r2SCAN meta-GGA predicts that Mg₂BaO₃ [No. 71] has a bulk modulus B of 117 GPa.
r2SCAN meta-GGA gives Zr5Ga2C3 [R-3m] a bulk modulus B of 147 GPa.
r2SCAN meta-GGA predicts that Zr2NbH6 [Immm] has a bulk modulus B of 152 GPa.
r2SCAN meta-GGA predicts that Hf₄BN₂ [No. 166] has a bulk modulus B of 201 GPa.
r2SCAN+rVV10 gives Bi₂Sr₅Se₂S₆ [No. 164] a bulk modulus B of 44 GPa.
r2SCAN meta-GGA gives Ti₂Cr₂LaCa₃O₁₂ [No. 6] a bulk modulus B of 195 GPa.
r2SCAN meta-GGA gives Sr₃SiO [No. 62] a bulk modulus B of 50 GPa.
r2SCAN meta-GGA gives scandium(III) selenide [No. 70] a bulk modulus B of 52 GPa.
r2SCAN+rVV10 gives chalcopyrite lithium indium telluride a bulk modulus B of 28 GPa.
DFT (PBEsol) predicts that NiZr₃O [No. 63] has a bulk modulus B of 166 GPa.
r2SCAN meta-GGA gives GaBe₂CuS₄ [No. 121] a bulk modulus B of 92 GPa.
r2SCAN meta-GGA predicts that ordered CaTe₀.₂₅S₀.₇₅ [No. 221] has a bulk modulus B of 53 GPa.
r2SCAN meta-GGA gives 6H-FeBaO₃ [No. 194] a bulk modulus B of 143 GPa. When FeBaO3 (Pm-3m) is measured, the bulk modulus is 120 GPa (powder X-ray diffraction in a diamond-anvil cell to 50 GPa).
r2SCAN meta-GGA predicts that MgZr2O5 [C2/c] has a bulk modulus B of 157 GPa.
r2SCAN+D4 predicts that C16H15N3 [P-1] has a bulk modulus B of 10 GPa.
r2SCAN meta-GGA predicts that Cu2GaBS4 [I-4] has a bulk modulus B of 101 GPa.
r2SCAN meta-GGA predicts that T2-MgAl2C2 [P-3m1] has a bulk modulus B of 144 GPa.
r2SCAN meta-GGA predicts that YS2 [C2/m] has a bulk modulus B of 76 GPa.
r2SCAN+rVV10 gives SrLiSb [No. 62] a bulk modulus B of 37 GPa.
r2SCAN+U+rVV10 predicts that vanadyl hydroxide [No. 15] has a bulk modulus B of 80 GPa.
r2SCAN+U predicts that TbMnO3 [Pnma] has a bulk modulus B of 174 GPa. Experimentally, TbMnO3 (Pnma) has a bulk modulus of 188 GPa (orthorhombic, synchrotron XRD).
r2SCAN+U predicts that CoCs₂SiO₄ [No. 36] has a bulk modulus B of 39 GPa.
r2SCAN+rVV10 predicts that SnCd₂Se₄ [No. 82] has a bulk modulus B of 35 GPa.
r2SCAN+D4 predicts that sulphur dioxide [No. 41] has a bulk modulus B of 10 GPa.